Within GGA-PBE, copper (external pressure of 16 GPa) is found to have a volume of 10.9 Å³ per atom. Measurements on Cu (Fm-3m) at ambient pressure find a volume of 11.81 Å³/atom (diffraction).
cadmium diarsenide (I4<sub>1</sub>22, tetragonal) was studied in GGA-PBEsol, where its volume equals 24.7 Å³ per atom.